Simulation summary

A 2D sheet of PbO (lead(II) oxide) was studied in PBE, where its ionization energy equals 4.66 eV.
A 2D sheet of lead tin oxide (Pb₅SnO₆) (Pm) (2-layer) was studied in LDA (remark: doubtful), where its ionization energy equals 3.98 eV.
Within PBEsol, the (010) face of HfZrO₄ (HZO) (Pc) (5.3-Å-thick slab) is found to have an ionization energy of 7.10 eV.
Within PBE, the (100) face of orthorhombic yttrium chromite (8.4-Å-thick slab) (remark: not the ground state) is found to have an ionization energy of 4.06 eV.
The (010) surface of Zn4S2SeTe (Cm) (6.1 Å film) was studied in PBE, where its ionization energy equals 5.70 eV.
The (110) face of zinc blende ZnS (9.6-Å-thick slab) was studied in PBE, where its ionization energy equals 6.06 eV. When it is measured, the ionisation energy is 7.5 eV ((110) face, photoemission).
The (10-10) face of SnO₂ (tin dioxide) (P3₁21) (7.6-Å-thick slab) was studied in r²SCAN, where its ionization energy equals 7.23 eV. In the lab, SnO2 (P42/mnm) shows an ionisation energy of 7.9 eV.
The (11-20) surface of Ge3Si (P3m1) (5.9 Å film, hydrogen-capped) was studied in PBE, where its ionization energy equals 5.08 eV.
The (010) surface of Na3In2CoO6 (C2/m) (4.7 Å film) was studied in PBEsol, where its ionization energy equals 3.46 eV.
Within HSE06@PBE, a 2D sheet of niobium molybdenum rhenium sulfide (NbMo₂ReS₈) (Pm) (2-layer) (remark: doubtful) is found to have an ionization energy of 5.38 eV.
Within PBEsol, the (11-20) face of HgSeTeZn (R3m) (4.3-Å-thick slab) is found to have an ionization energy of 5.38 eV.
Within HSEsol, the (110) face of rock salt strontium telluride (Fm-3m) (11.7-Å-thick slab) is found to have an ionization energy of 4.56 eV.
A 2D sheet of Mo₂S₃Se₃W (Cm) (1L) was studied in PBE+D3(BJ) (remark: doubtful), where its ionization energy equals 5.61 eV.
Within r²SCAN, the (010) face of Cd₃SeTe₂ (Imm2) (6.7-Å-thick slab) is found to have an ionization energy of 5.66 eV.
Within vdW-DF-cx, a sheet of 2H-WSSe (P63mc) (3 layers) (remark: doubtful) is found to have an ionization energy of 3.88 eV.
The (110) surface of rock-salt CaO (Fm-3m) (13.3 Å film) was studied in PBE+D4, where its ionization energy equals 3.58 eV.